Calculated properties

## CoRuV4 (space group P4/mmm)
SevenNet-0 (machine-learned potential) results
formation energy from the elements: 0.21 eV per atom

## Mg14CuCoO16 (space group P4/mmm)
hybrid DFT (HSE06) results
magnetic moment per atom: 0.12 μB per atom

## δ-niobium dihydride
DFT (PBE) results
min. optical phonon freq. at Γ (imag. as negative): 1065 1/cm

## ZrNb3O8 (space group Cm)
DFT (PBE) results
V/N: 14.2 Å³ per atom

## HfSn2SiO8 (space group Pm)
DFT (PBE) results
theoretical band gap Eg: 1.99 eV

## SrZnAl2As (space group P3m1)
MACE-MPA-0 (machine-learned potential) results
bulk elastic modulus: 40 GPa

## Cu4In3Sn (space group Pmm2)
MACE-MPA-0 (machine-learned potential) results
bulk elastic modulus: 66 GPa

## Co2Cu3 (space group R-3m)
MACE-MPA-0 (machine-learned potential) results
bulk elastic modulus: 157 GPa

## Al2CO (space group P-6m2), at 6 GPa
DFT (PBEsol) results
min. optical phonon freq. at Γ (imag. as negative): 307.8 1/cm
average high-frequency dielectric constant: 5.207
n_avg (long-wavelength limit, mean over directions): 2.282
measured: Al2CO (hexagonal, P63mc) at ambient pressure: refractive index 2.16 (at 589 nm, along c)

## antiperovskite Fe3GaC, moments aligned ferromagnetically
DFT (r2SCAN) results
remark: doubtful
V/N: 11.0 Å³ per atom

## LiAl5S8 (space group F-43m)
DFT (PBE) results
density: 2.584 g/cm3
mean NN distance: 2.338 Å
lattice parameter a: 10.08 Å
average nearest-neighbor distance at the 4-coordinate Li site: 2.322 Å
measured: Li0.5Al2.5S4 (alloy, spinel, Fd-3m): density 2.65 g/cm³ (X-ray density)

## CuZn2ScSe4 (space group I-42m), -2% biaxial strain in the (001) plane
optB86b-vdW results
E_strained − E_unstrained: 3.103 meV/atom
average in-plane stress (σxx + σyy)/2 (tensile > 0): -1.052 GPa

## lead zirconate (space group P4mm), +2% (001) biaxial strain
DFT (PBEsol) results
V/N: 14.7 Å³ per atom
measured: unstrained PbZrO3 (Pbam): volume 14.25 Å³/atom (300 K, diffraction)

## HfTi2N2O (space group I4mm)
DFT (LDA) results
lattice parameter a: 3.048 Å
c lattice constant: 12.87 Å
density: 8.839 g/cm3
mean NN distance: 2.078 Å
distance from oxygen to the closest atom in its first coordination shell: 2.124 Å
maximum first-shell O–neighbour separation r_max: 2.224 Å

## In5AlP6 (space group P-4m2), +2.4% uniaxial strain along [001]
WC results
theoretical minimum direct band gap: 0.657 eV

## ZrSi3O8 (space group Immm)
DFT (PBEsol) results
theoretical minimum direct band gap: 3.098 eV

## Ba2ZrTiO6 (space group Pmm2), -2% (001) biaxial strain
DFT (PBEsol) results
maximum first-shell Ti–neighbour separation r_max: 2.019 Å
out-of-plane strain ε⊥ for the (001) orientation: 1.968 %

## Ruddlesden–Popper Sr2FeO3F, +0.5% (001) biaxial strain
MACE-MPA-0 (machine-learned potential) results
V/N: 14.7 Å³ per atom
measured: unstrained Sr2FeO3F (P4/nmm): volume 14.05 Å³/atom (293 K, diffraction)

## rock-salt PbSe (space group Fm-3m)
DFT (LDA) results
remark: without LO-TO splitting
maximum zone-center phonon frequency (no LO-TO splitting): 57 1/cm
measured: zone-centre TO phonon 44 cm⁻¹ (NaCl type, 77 K)

## Ga2O3 (space group Pbcn), -1.2% biaxial strain in the (001) plane
SevenNet-0 (machine-learned potential) results
E_strained − E_unstrained: 3.311 meV/atom
average in-plane stress (σxx + σyy)/2 (tensile > 0): -4.596 GPa

## SnSi4Ge5 (space group Imm2)
GFN1-xTB (tight binding) results
bulk elastic modulus: 75 GPa

## Hf3ZrS8 (space group Cmmm)
DFT (PBEsol) results
formation energy from the elements: -1.31 eV per atom

## Ga3N2As (space group Imm2), [100], [010] shear strain component = +6.75%
r²SCAN+D3(BJ) results
density of states within about 0.2 eV of the Fermi energy: 0.029 states/eV per atom

## rhombohedral BaTiO3 (space group R3m), +2% uniaxial strain along [0001], other dimensions held
DFT (PBE) results
static k value: 26.2
measured: unstrained BaTiO3 (trigonal, R3m): static permittivity 500 (173 to 203 K, approximate, below 1e8 Hz)